First-principles data

formula	space group	system	lab value	theory	remark	calculated band gap [eV]
ZnSe	I4/m, No. 87	-	ZnSe (phase not stated): band gap 2.8 eV (77 K)	r2SCAN	-	1.90
IrGe	Pnma, No. 62	pressurized to 3 GPa	IrGe (Pnma) at ambient pressure: band gap 0 eV (a metal, no gap)	PBEsol	-	0.00
ordered VPtSe3.5Te0.5	P3m1, No. 156	ferromagnetically ordered	-	r2SCAN	-	0.00
K3MnCl5	I4/mcm, No. 140	-	-	r2SCAN	-	3.88
Ti2Co4CuAg	P4/mmm	at 10 GPa	-	PBEsol+DMFT	-	0.00
ordered Li2ScAlSe1.5S2.5	P1, No. 1	-	-	AM05	-	2.73
AgNi8In3	R3m, No. 160	pressurized to 7.5 GPa	-	r²SCAN-L	-	0.00
ScGe2BiTe5	P3m1, No. 156	-2% biaxial strain parallel to (0001)	-	HSE06	-	0.86
SrRhO6Cl	P312, No. 149	-	-	r2SCAN	doubtful: two programs disagree under PBEsol	1.21
ordered GaAs0.2Sb0.8	I-4, No. 82	+1.5% biaxial strain parallel to (110)	unstrained GaAs0.2Sb0.8 (alloy, F-43m): band gap 0.68 eV (polycrystal, 300 K, optical)	r²SCANh	-	0.59
C5H13Cl3N2Mn	P21, No. 4	-	-	HLE17	-	4.10
Ta3Ru3GeSi2	P-62m	-	-	r²SCAN+SOC	-	0.00
ordered Ga0.625Al0.375Te0.375Se0.625	P3m1, No. 156	pressurized to 0.5 GPa	-	M06-SX	-	1.18
MnFe2Pt2Co5	P4mm, No. 99	-	-	PBEsol	-	0.00
C6H8Cl6Cu2N4	P-1, No. 2	-0.8% biaxial strain parallel to (001)	-	M11	not the ground state	8.23
ordered PbSnMg0.5Cd0.5S3	C2, No. 5	-	-	r²SCAN0	-	1.62
Rb2TeO2F4	I4/m	-2.25% uniaxial strain along [100], other dimensions held	-	HSE06	-	5.40
C6H2Cl4	P21/c, No. 14	-	-	HSE06+D3(BJ)	-	4.49
fcc Ar	Fm-3m	-	band gap 14.2 eV (fcc)	r²SCAN+rVV10	-	9.56
C10H2CuF12O4	P-1, No. 2	pressurized to 2 GPa	-	DD-r²SCANH	-	5.69
In5Au2SnSb	Imm2, No. 44	-	-	LDA	-	0.00
ordered Sc0.5Ga0.25Al0.25N	Cm, No. 8	-	-	r²SCAN+rVV10	-	1.41
Gd3SbO3	C2/m, No. 12	pressurized to 5 GPa	-	HISS	not the ground state	1.01
Ge2H12B2N2	P21/c, No. 14	-	-	LC-ωPBE	-	10.39